Within r²SCAN, a freestanding sheet of monoclinic ordered MoS₀.₅Te₁.₅ (C2/m) (1 monolayer) is found to have a calculated E_g of 1.2 eV.
Within RS-DDH, monoclinic ScGa₃Al₂N₆ (P2) is found to have a calculated E_g of 4.3 eV.
Within HSE06, a (110) film of Mg2Sc2MnS6 (about 10 Å thick (on the ordered crystal's own axes), with O for the outermost S) is found to have a calculated E_g of 2.5 eV.
The (100) surface plane of monoclinic PtPd₆Ag₂ (C2/m) (film thickness 4.1 Å) was studied in PBEsol+DMFT, where its calculated E_g equals 0.0 eV.
triclinic AlPTe₂Se₂ (P1) was studied in GW (G0W0@PBE), where its calculated E_g equals 1.5 eV.
The (100) surface plane of tetragonal HfCuGe₂ (P4/nmm) (film thickness 9.4 Å) was studied in vdW-DF3-opt1, where its calculated E_g equals 0.0 eV. Experiment gives bulk HfCuGe2 (P4/nmm) a band gap of 0 eV (a metal, no gap).
The (10-10) surface of GaF3 (R-3c) (7.2 Å film) was studied in HSE06, where its calculated E_g equals 6.6 eV. As measured, bulk GaF3 (R-3c) has a band gap of 9.8 eV.
Within r²SCAN, a (001) film of Ba4PbAt4 (about 11 Å thick (on the ordered crystal's own axes)) is found to have a calculated E_g of 0.5 eV.